yttrium scandium nitride (YScN2) (I41/amd, no. 141); GGA-PBEsol; elastic constant C44 133.2 GPa; Poisson's ratio (Hill average) 0.206; longitudinal speed of sound in a polycrystal 8.394 km/s; transverse speed of sound in a polycrystal 5.108 km/s; elastic Debye temperature 718.7 K
tantalum rhenium molybdenum phosphide (Ta2ReMoP4) (P3m1, no. 156); PET-OMat-S (machine-learned potential); elastic constant C44 169.8 GPa; Poisson's ratio (Hill average) 0.261; longitudinal speed of sound in a polycrystal 5.923 km/s; transverse speed of sound in a polycrystal 3.370 km/s; elastic Debye temperature 451.2 K
MgGeCSe (R3m); MACE-MPA-0 (machine-learned potential); elastic constant C44 2.57 GPa; Poisson's ratio (Hill average) 0.390
wurtzite ZnO (P63mc); PET-MAD-S 1.6 (machine-learned potential); elastic constant C44 37.50 GPa; Poisson's ratio (Hill average) 0.373; longitudinal speed of sound in a polycrystal 5.957 km/s; transverse speed of sound in a polycrystal 2.679 km/s; elastic Debye temperature 395.2 K; vs measured: C44 42.47 GPa, Poisson's ratio 0.353 (wurtzite, single crystal, 298 K, Hill average from single-crystal constants, ultrasonic pulse), longitudinal speed of sound 6.4 km/s (zincite), transverse speed of sound 2.86 km/s (298 K), Debye temperature 419 K (298 K, from elastic constants, sound velocities)
Fe2PtNi9 (P4/mmm); EAM (force field); elastic constant C44 116.6 GPa; Poisson's ratio (Hill average) 0.323; longitudinal speed of sound in a polycrystal 5.111 km/s; transverse speed of sound in a polycrystal 2.614 km/s; elastic Debye temperature 390.1 K
Cu4GeP10 (R3m, no. 160); MACE-MPA-0 (machine-learned potential); elastic constant C44 28.74 GPa; Poisson's ratio (Hill average) 0.259; longitudinal speed of sound in a polycrystal 4.965 km/s; transverse speed of sound in a polycrystal 2.830 km/s; elastic Debye temperature 362.0 K
hafnium titanium chromium nitride (HfTi2Cr2N5) (R3m, no. 160); SevenNet-l3i5 (machine-learned potential); elastic constant C44 30.45 GPa
MnCd2Zn3O6 (P3m1); PET-OMat-S (machine-learned potential); elastic constant C44 27.08 GPa; Poisson's ratio (Hill average) 0.366; longitudinal speed of sound in a polycrystal 5.150 km/s; transverse speed of sound in a polycrystal 2.365 km/s; elastic Debye temperature 327.8 K
Ga6SbAs5 (P3m1, no. 156); MACE-MPA-0+D3(BJ) (machine-learned potential); elastic constant C44 27.17 GPa; Poisson's ratio (Hill average) 0.301; Vickers hardness (empirical estimate) 4.853 GPa; longitudinal speed of sound in a polycrystal 4.608 km/s; transverse speed of sound in a polycrystal 2.460 km/s; elastic Debye temperature 284.3 K
AuNi2Sn intermetallic (P-6m2, no. 187); SevenNet-l3i5 (machine-learned potential); elastic constant C44 48.53 GPa; Poisson's ratio (Hill average) 0.424
Cd3HgZn2Se6 (P3m1); Stillinger-Weber (force field); elastic constant C44 23.00 GPa; Poisson's ratio (Hill average) 0.293; longitudinal speed of sound in a polycrystal 3.943 km/s; transverse speed of sound in a polycrystal 2.135 km/s; elastic Debye temperature 239.6 K
Ga4InP4As (R3m); PET-MAD-S 1.6 (machine-learned potential); elastic constant C44 37.25 GPa; Poisson's ratio (Hill average) 0.252; Vickers hardness (empirical estimate) 6.421 GPa; longitudinal speed of sound in a polycrystal 5.335 km/s; transverse speed of sound in a polycrystal 3.071 km/s; elastic Debye temperature 363.3 K
zirconium molybdenum nitride (Zr4MoN5) (R-3m, no. 166); MACE-MPA-0 (machine-learned potential); elastic constant C44 129.0 GPa; Poisson's ratio (Hill average) 0.315; longitudinal speed of sound in a polycrystal 7.095 km/s; transverse speed of sound in a polycrystal 3.687 km/s; elastic Debye temperature 537.8 K
GeSi3 (P-4m2, no. 115); PET-OMAD-S (machine-learned potential); elastic constant C44 59.64 GPa
CsCl-type LiPd (Pm-3m); GGA-PBE; elastic constant C44 42.09 GPa; Poisson's ratio (Hill average) 0.323; longitudinal speed of sound in a polycrystal 4.035 km/s; transverse speed of sound in a polycrystal 2.065 km/s; elastic Debye temperature 290.2 K
copper; r²SCAN; elastic constant C44 92.22 GPa; Poisson's ratio (Hill average) 0.343; longitudinal speed of sound in a polycrystal 5.113 km/s; transverse speed of sound in a polycrystal 2.498 km/s; elastic Debye temperature 370.6 K; vs measured: C44 75 GPa (from elastic measurements), Poisson's ratio 0.343 (annealed), longitudinal speed of sound 5.01 km/s (298 K), transverse speed of sound 2.304 km/s (fcc, resonant ultrasound spectroscopy), Debye temperature 320 K (approximate, rounded value)
TaNbRu6 intermetallic (P4/mmm, no. 123); PET-OMat-S (machine-learned potential); elastic constant C44 154.4 GPa
lead mercury telluride (PbHgTe2) (P4/mmm, no. 123), in the CdHgTe2 lattice; MACE-MPA-0 (machine-learned potential); elastic constant C44 8.28 GPa; Poisson's ratio (Hill average) 0.372
rocksalt niobium(IV) carbide (Fm-3m, no. 225); GGA-PBE; elastic constant C44 167.5 GPa; vs measured: C44 150 GPa (rock salt, single crystal)
Ca3Fe2O6 (I4/mmm); PET-OMat-S (machine-learned potential); elastic constant C44 47.49 GPa; Poisson's ratio (Hill average) 0.306; longitudinal speed of sound in a polycrystal 7.023 km/s; transverse speed of sound in a polycrystal 3.710 km/s; elastic Debye temperature 525.1 K
MgCd2SSe2 (P-3m1); PET-OMat-S (machine-learned potential); elastic constant C44 32.91 GPa; Poisson's ratio (Hill average) 0.282; longitudinal speed of sound in a polycrystal 4.462 km/s; transverse speed of sound in a polycrystal 2.460 km/s; elastic Debye temperature 292.0 K
TiSiC2 (R3m, no. 160); PET-OMat-S (machine-learned potential); elastic constant C44 31.53 GPa
tungsten arsenide (WAs) (I41md, no. 109), in the TaAs lattice; PET-OMAD-S (machine-learned potential); elastic constant C44 65.01 GPa
Zn5S4Te (R3m, no. 160); Stillinger-Weber (force field); elastic constant C44 25.21 GPa
B2NP (P-6m2, no. 187); GFN1-xTB (tight binding) (remark: doubtful: it relaxed to a cell whose proportions differ from the given one's by over 8%); elastic constant C44 4.16 GPa
Mg3P2 (P-3m1); PET-MAD-S 1.6 (machine-learned potential); elastic constant C44 35.13 GPa; Poisson's ratio (Hill average) 0.276; longitudinal speed of sound in a polycrystal 6.973 km/s; transverse speed of sound in a polycrystal 3.882 km/s; elastic Debye temperature 479.0 K
manganese metal (Fm-3m, no. 225); AM05; elastic constant C44 198.3 GPa; Poisson's ratio (Hill average) 0.301; longitudinal speed of sound in a polycrystal 7.557 km/s; transverse speed of sound in a polycrystal 4.030 km/s; elastic Debye temperature 616.1 K; vs measured: Mn (A12, I-43m): longitudinal speed of sound 5560 m/s, transverse speed of sound 3280 m/s, or 3.28 km/s; Mn (I-43m): Debye temperature 410 K (calorimetric, low-temperature limit); Mn (α, complex cubic, I-43m): Poisson's ratio 0.24
technetium (Fm-3m, no. 225); r²SCAN; elastic constant C44 179.1 GPa; Poisson's ratio (Hill average) 0.308; longitudinal speed of sound in a polycrystal 6.692 km/s; transverse speed of sound in a polycrystal 3.526 km/s; elastic Debye temperature 484.2 K; vs measured: Tc (A3, P63/mmc): Debye temperature 411 K; Tc (hcp, P63/mmc): Poisson's ratio 0.316 (polycrystal, 78 K), longitudinal speed of sound 6220 m/s (polycrystal, 298 K), transverse speed of sound 3270 m/s (polycrystal, 298 K)
Be2InN2Cl (P-6m2, no. 187); SevenNet-l3i5+D3(BJ) (machine-learned potential); elastic constant C44 34.27 GPa; Poisson's ratio (Hill average) 0.326; longitudinal speed of sound in a polycrystal 7.633 km/s; transverse speed of sound in a polycrystal 3.876 km/s; elastic Debye temperature 583.8 K
vanadium cobalt silicide (VCoSi) (F-43m, no. 216); LDA; elastic constant C44 113.3 GPa
titanium mononitride, P = 10 GPa; GGA-PBE; elastic constant C44 172.0 GPa; Poisson's ratio (Hill average) 0.234; longitudinal speed of sound in a polycrystal 10.37 km/s; transverse speed of sound in a polycrystal 6.108 km/s; elastic Debye temperature 959.2 K; vs measured: TiN (Fm-3m) at ambient pressure: Poisson's ratio 0.25, longitudinal speed of sound 9.4 km/s (Brillouin scattering), transverse speed of sound 5.72 km/s (Brillouin scattering); TiN (cubic, Fm-3m) at ambient pressure: C44 170 GPa; TiN (rock-salt (B1), Fm-3m) at ambient pressure: Debye temperature 636 K
SnGe2C (P3m1); LDA; elastic constant C44 -43.83 GPa